Calculated properties

Tersoff (force field) run on wurtzite SiGe [P6_3mc, No. 186], -1.5% uniaxial strain along [11-20] finished: atomic volume = 21.1 Å^3/atom
PET-MAD-S 1.6 (machine-learned potential) run on C15 CaAl2, at 2 GPa finished: atomic volume = 20.6 Å^3/atom [observed: CaAl2 (Fd-3m) at ambient pressure: volume = 21.49 Å³/atom (diffraction)]
PET-OMat-S (machine-learned potential) run on YAl2N3 [C2/c] finished: atomic volume = 10.9 Å^3/atom
GGA-PBE run on Al3N2P [Imm2, No. 44] finished: atomic volume = 13.3 Å^3/atom
GGA-PBE run on rhombohedral BaTiO3 [R3m], at 12 GPa finished: atomic volume = 12.3 Å^3/atom [observed: BaTiO3 (R3m) at ambient pressure: volume = 12.84 Å³/atom (diffraction)]
GGA-PBEsol run on Mg3Zn2CdO6 [Pm, No. 6], -2.4% uniaxial strain along [010] finished: atomic volume = 12.4 Å^3/atom
PET-MAD-S 1.6 (machine-learned potential) run on ZrTa2N3 [C2/m], at 10 GPa finished: atomic volume = 10.7 Å^3/atom
GFN1-xTB (tight binding) run on In2Ga2AlAs5 [R3m, No. 160] finished: atomic volume = 24.5 Å^3/atom
PBE+D3(BJ) run on c-boron monophosphide finished: atomic volume = 11.4 Å^3/atom [observed: volume = 11.77 Å³/atom (diffraction)]
GFN1-xTB (tight binding) run on Nb4SSe7 [P3m1], -1% biaxial strain in the (0001) plane finished: atomic volume = 17.0 Å^3/atom
GFN1-xTB (tight binding) run on Si2GeSn [P-4m2, No. 115], -2% uniaxial strain along [001] finished: atomic volume = 24.8 Å^3/atom
r²SCAN run on PtPd2NiGe4 [Pm, No. 6], -3% biaxial strain in the (001) plane finished: atomic volume = 15.1 Å^3/atom